Simulation summary

r2SCAN gives HfO8Si2Zr (I-4m2, #119) a maximum zone-centre phonon frequency ω_max of the modelled cell of 1019 cm-1. GLLB-SC gives M'-O4TaY a theoretical energy band gap of 6.82 eV. When O4TaY (P2/c) is measured, the optical gap is 5.1 eV (at an unstated temperature, from absorption and luminescence, on a powder).